DFT results

## Pbcn CaNb$_{2}$O$_{6}$(100)/I4$_{1}$/amd TiO$_{2}$(112) interface, coincidence cell 2
r²SCAN+rVV10 results
W$_{sep}$: 0.451 J/m^2
minimum interfacial distance: 2.50 angstrom
interface dipole: -1.72 eV

## P-4m2 AlGaAs$_{2}$(001) [zincblende (100)]/Pnnm RuP$_{2}$(101) interface
r²SCAN+rVV10 results
W$_{sep}$: 1.76 J/m^2
minimum interfacial distance: 2.28 angstrom
interface dipole: -0.517 eV

## Pb deposited on a-Al$_{2}$O$_{3}$
r²SCAN with HSE06 band edges results
remark: a learned potential made the glass; doubtful
p-type Schottky barrier: 4.21 eV

## Ag(111) on Ta-ended TaN(0001) (tungsten carbide structure)
r²SCAN+rVV10 results
W$_{sep}$: 3.69 J/m^2
min(W$_{sep}$, 2γ_metal): 2.48 J/m^2
Young's contact angle: 0 °
metal–substrate distance: 2.35 angstrom

## vertical MoTeSe/MoTeS heterostructure of monolayers
r²SCAN+rVV10 with HSE06 band edges results
CBO (MoTeSe relative to MoTeS): 0.508 eV

## SrZrO$_{3}$/PbHfO$_{3}$ interface, coherently strained to (001)-oriented CaZrO$_{3}$
a dielectric-dependent hybrid + spin-orbit coupling results
VBO (SrZrO$_{3}$ relative to PbHfO$_{3}$): -1.25 eV
calculated band gap of SrZrO$_{3}$: 5.87 eV
calculated band gap of PbHfO$_{3}$: 3.08 eV

## R-3m HgIn(10-14) on Pn-3m SiC2N4(111)
r²SCAN+rVV10 results
minimum interfacial distance: 2.27 angstrom
interface dipole: -0.206 eV

## Cmcm ZrGe2(010) on P21/m HfS3(001)
r²SCAN+rVV10 with HSE06 band edges results
remark: this method failed a lab check: a barrier's change between two metals on one substrate
n-type Schottky barrier: 0.115 eV
p-type Schottky barrier: 1.82 eV

## P-4m2 Si3Ge(112) [diamond structure (110)] on P-43m Cu3TaSe4(110)
r²SCAN+rVV10 with HSE06 band edges results
VBO (Si$_{3}$Ge relative to Cu$_{3}$TaSe$_{4}$): 0.829 eV
CBO (Si$_{3}$Ge relative to Cu$_{3}$TaSe$_{4}$): -0.741 eV

## I-42d AgAlS$_{2}$(101)/P6$_{3}$/mmc WSe$_{2}$(0001) stack
r²SCAN+rVV10 with HSE06 band edges results
VBO (AgAlS$_{2}$ relative to WSe$_{2}$): -1.13 eV
CBO (AgAlS$_{2}$ relative to WSe$_{2}$): 0.647 eV

## Ni$_{2}$BaSi$_{2}$ (space group Cmcm, No. 63), partner: Cu(111), face: (0 0 1)
r2SCAN results
work of adhesion W$_{ad}$ on Cu(111) (r2SCAN): 0.81 J/m^2
adhesion-to-cohesion ratio for contact with copper (111) at the r²SCAN level: 0.26
r²SCAN-calculated excess energy per unit area of the interface with Cu(111): 1.61 J/m^2

## Ti2NbAl5 (space group I4/mmm)
r2SCAN results
work of adhesion W$_{ad}$ on Mg(0001) (r2SCAN): 1.72 J/m^2
r²SCAN-calculated excess energy per unit area of the interface with Mg(0001): 0.50 J/m^2
adhesion-to-cohesion ratio for contact with magnesium (0001) at the r²SCAN level: 1.405

## Ti$_{4}$CN$_{3}$ (space group R-3m, No. 166)
r2SCAN results
magnetic moment: 0.00 μB per atom

## P-3m1 TiTe$_{2}$(0001)/Fm-3m LiI(111) interface
r²SCAN+rVV10 results
minimum interfacial distance: 2.97 angstrom
interface dipole: -0.0359 eV

## P-3m1 MgAl$_{2}$C$_{2}$(10-11)/C2/c BiVO$_{4}$(11-1) interface
r²SCAN+rVV10 results
W$_{sep}$: 1.38 J/m^2
minimum interfacial distance: 1.81 angstrom
interface dipole: -0.321 eV

## P-3m1 ZrS$_{2}$(0001)/Fm-3m SnTe(100) interface
r²SCAN+rVV10 results
W$_{sep}$: 0.376 J/m^2
minimum interfacial distance: 3.26 angstrom
interface dipole: 1.02 eV

## FeN (space group F-43m, No. 216)
r2SCAN results
volume: 10.9 A^3/atom
measured: volume 9.99 Å³/atom (diffraction)

## P6/mmm YB2(11-20) on P-4m2 InGaSb2(100) [zincblende (110)]
r²SCAN+rVV10 results
remark: this method failed a lab check: work of separation
W$_{sep}$: 1.77 J/m^2

## P-62m Pd$_{2}$Si(10-10)/P2$_{1}$2$_{1}$2 Pd$_{7}$Se$_{4}$(110) interface
r²SCAN+rVV10 results
minimum interfacial distance: 2.32 angstrom

## TlZnZr$_{6}$ (space group P4/mmm, No. 123)
r2SCAN results
ΔE$_{f}$: -0.14 eV/atom

## I4$_{1}$/a CaZnF$_{4}$(001)/Fm-3m MgS(100) stack
r²SCAN+rVV10 with HSE06 band edges results
VBO (CaZnF$_{4}$ relative to MgS): -3.31 eV
CBO (CaZnF$_{4}$ relative to MgS): 0.675 eV

## Fd-3m ZrW$_{2}$(110) on a P31c Si$_{3}$N$_{4}$(10-10) substrate
r²SCAN+rVV10 with HSE06 band edges results
remark: this method failed a lab check: a barrier's change between two metals on one substrate
n-type Schottky barrier: 3.99 eV
p-type Schottky barrier: 2.15 eV

## R-3 ZnPtF6(01-12) on F-43m CdSe(110)
r²SCAN+rVV10 with HSE06 band edges results
VBO (ZnPtF$_{6}$ relative to CdSe): -1.60 eV
CBO (ZnPtF$_{6}$ relative to CdSe): 1.28 eV

## Im-3m Cr(110)/F-43m BN(110) interface
r²SCAN+rVV10 results
minimum interfacial distance: 2.04 angstrom
interface dipole: -0.388 eV

## I4$_{1}$/amd Sn(100)/Ibam Ba$_{2}$ZnAs$_{2}$(110) interface, coincidence cell 2
r²SCAN+rVV10 results
remark: this method failed a lab check: work of separation
W$_{sep}$: 0.708 J/m^2

## GaFe$_{3}$Zr$_{2}$ (space group P6$_{3}$/mmc, No. 194)
r2SCAN results
calculated band gap: 0.00 eV

## Zn0.5Hg0.5Se/ZnTe0.75S0.25 interface, coherently strained to (001)-oriented ZnTe0.75S0.25
HSE06 + spin-orbit coupling results
CBO (ZnTe0.75S0.25 relative to Zn0.5Hg0.5Se): 1.36 eV
VBO (Zn0.5Hg0.5Se relative to ZnTe0.75S0.25): -0.389 eV
calculated band gap of Zn0.5Hg0.5Se: 0.846 eV
calculated band gap of ZnTe0.75S0.25: 1.82 eV

## Co(0001)/ZrO$_{2}$(101) (tetragonal zirconia type) interface
r²SCAN+rVV10 results
remark: this method failed a lab check: a work of adhesion's change between two substrates
W$_{sep}$: 1.34 J/m^2
min(W$_{sep}$, 2γ_metal): 1.34 J/m^2
Young's contact angle: 118 °
measured: Co on ZrO2: work of adhesion 0.95 J/m² (liquid metal)

## stack of two NbFeTe$_{2}$ monolayers
r²SCAN+rVV10 results
out-of-plane interlayer stiffness: 58.4 GPa/nm
in-plane interlayer spring constant per unit area (k$_{∥}$): 11.6 GPa/nm
vertical gap between the layers' outermost atomic centres: 2.84 angstrom

## Aea2 Si2CN4(100) on Fm-3m BaS(100)
r²SCAN+rVV10 results
W$_{sep}$: 0.965 J/m^2
minimum interfacial distance: 2.18 angstrom
interface dipole: 1.66 eV

## WSi2 on CdS(10-10)
r²SCAN with HSE06 band edges results
remark: this method failed a lab check: a barrier's change between two contacts on one III–V crystal; this method failed a lab check: a barrier's change between two nitrides or other such compounds on Si or Ge
n-type Schottky barrier: 0.203 eV
p-type Schottky barrier: 1.96 eV

## Sc$_{2}$O$_{3}$ (space group R-3c, No. 167)
r2SCAN results
crystal density: 3.92 g/cc
signed distance to the hull of all other phases (positive above): 37 meV per atom
cohesive energy: 7.14 eV/atom
measured: Sc2O3 (Ia-3): cohesive energy 7.03 eV per atom (with the zero-point motion left in, extrapolated to 0 K, from enthalpies of formation and atomisation); Sc2O3 (cubic, Ia-3): density 3.905 g/cm³